First-principles data

r2SCAN0 run on CoSb2O6 (P42/mnm) finished: calculated lowest direct bandgap = 3.42 eV; vs observed: optical gap = 1.82 eV (powder, UV-visible spectroscopy)
vdW-DF3-opt2 run on α-B4Na2O7 finished: calculated lowest direct bandgap = 4.47 eV
revPBE run on zinc-blende GaAs (F-43m) finished: calculated lowest direct bandgap = 0.09 eV; vs observed: band gap = 1.42 eV (300 K, bulk)
G0W0@r2SCAN+U run on double perovskite Cl6Cs2FeNa (Fm-3m, No. 225), cell and atomic positions from r²SCAN+U+rVV10 finished: calculated lowest direct bandgap = 4.31 eV; vs observed: band gap = 2.07 eV
LC-ωPBE run on monoclinic AsSe2Tl (P21/c, No. 14), geometry optimized at the r²SCAN+rVV10 level finished: calculated lowest direct bandgap = 5.52 eV
GGA-PBE run on GdFe3(BO3)4 (R32) finished: calculated lowest direct bandgap = 1.06 eV
r2SCAN+D3 run on TbScO3 (Pnma) (remark: 4f levels left out) finished: calculated lowest direct bandgap = 5.09 eV; vs observed: TbScO3 (Pnma): band gap = 5.61 eV (film, ellipsometry)
HSE06, corrected for spin-orbit coupling run on hexagonal B12Ga3IK3S12Sm (P6322, No. 182) (remark: 4f levels left out) finished: calculated lowest direct bandgap = 3.41 eV; vs observed: optical gap = 2.35 eV (diffuse reflectance)
HSE06 hybrid DFT run on Ruddlesden–Popper Sr3Ti2O7 (I4/mmm) finished: calculated lowest direct bandgap = 3.77 eV
optB86b-vdW run on tetragonal O4SiZr (I41/amd, No. 141) finished: calculated lowest direct bandgap = 4.93 eV
DD-RSH-CAM with spin-orbit coupling run on SrBi2Nb2O9 (Cmc21), on the r2SCAN structure finished: calculated lowest direct bandgap = 4.41 eV; vs observed: band gap = 3.43 eV (powder, UV-visible absorption edge)
HISS run on orthorhombic NiS5Ta2 (Cmcm, No. 63), geometry optimized at the r²SCAN+rVV10 level finished: calculated lowest direct bandgap = 0.65 eV; vs observed: band gap = 0.27 eV (orthorhombic layered Cmcm, single crystal, infrared spectroscopy)
HSE06, corrected for spin-orbit coupling run on orthorhombic F2S3SnSr2 (Pnma, No. 62) finished: calculated lowest direct bandgap = 3.25 eV
G0W0@r2SCAN run on monoclinic AsISe (P21/c, No. 14), geometry optimized at the r²SCAN+rVV10 level finished: calculated lowest direct bandgap = 2.34 eV
rVV10 run on LuMnO3 (P63cm) finished: calculated lowest direct bandgap = 0.59 eV; vs observed: LuMnO3 (P63cm): smallest direct gap = 1.5 eV (film, direct Tauc plot)
B3LYP run on tetragonal Br2Zn (I41/acd, No. 142) (remark: it relaxed far from the starting structure) finished: calculated lowest direct bandgap = 5.00 eV
r2SCAN0 run on orthorhombic KO6Te2Y (Pnma, No. 62) finished: calculated lowest direct bandgap = 5.27 eV
r2SCAN+rVV10 run on PbBrF (P4/nmm) finished: calculated lowest direct bandgap = 2.92 eV
HSE06 hybrid DFT run on orthorhombic O20P5Rb3Ti3 (Pca21, No. 29) finished: calculated lowest direct bandgap = 4.44 eV; vs observed: band gap = 3.54 eV (orthorhombic, UV-Vis diffuse reflectance)
CAM-B3LYP run on LiYF4 (I41/a), on the r2SCAN structure finished: calculated lowest direct bandgap = 13.56 eV; vs observed: band gap = 10.3 eV (scheelite, single crystal)
HSE06 hybrid DFT run on molybdite (MoO3), geometry optimized at the r²SCAN+rVV10 level (remark: it relaxed far from the starting structure) finished: calculated lowest direct bandgap = 4.23 eV; vs observed: MoO3 (orthorhombic alpha-MoO3, Pnma): smallest direct gap = 3.2 eV (nanostructure, diffuse reflectance spectroscopy)
PBE0 run on Ba2SmInTe5 (Cmc21) (remark: 4f levels left out) finished: calculated lowest direct bandgap = 2.04 eV
GGA-PBEsol run on Ba2CuTeO6 (C2/m) finished: calculated lowest direct bandgap = 0.62 eV
r2SCAN+rVV10 run on BSb (F-43m) finished: calculated lowest direct bandgap = 2.91 eV
r2SCAN0 run on cubic MgO (Fm-3m, No. 225) finished: calculated lowest direct bandgap = 8.11 eV; vs observed: band gap = 7.8 eV
r2SCAN meta-GGA run on NbI5 (P-1) finished: calculated lowest direct bandgap = 1.12 eV
LC-ωPBE run on monoclinic NiPS3 (C2/m, No. 12), geometry optimized at the r²SCAN+rVV10 level finished: calculated lowest direct bandgap = 7.85 eV; vs observed: band gap = 1.6 eV (monoclinic, approximate)
PBE0 run on rhombohedral F3Ti finished: calculated lowest direct bandgap = 3.32 eV
evGW0 run on tetragonal SeTl (I4/mcm, No. 140), geometry optimized at the r²SCAN+rVV10 level finished: calculated lowest direct bandgap = 1.40 eV; vs observed: smallest direct gap = 0.99 eV (in the basal plane, polarised optical measurement)
HSE06 hybrid DFT run on Cs2Ag2TiS4 (P42/mcm) finished: calculated lowest direct bandgap = 2.99 eV
PBEsol-1/2 run on defect chalcopyrite CdGa2S4 (I-4, No. 82), based on the r2SCAN crystal structure finished: calculated lowest direct bandgap = 3.42 eV; vs observed: smallest direct gap = 3.44 eV (direct, optical absorption)
r2SCANh run on tetragonal FeGa3 (P42/mnm, No. 136), based on the r2SCAN crystal structure finished: calculated lowest direct bandgap = 1.52 eV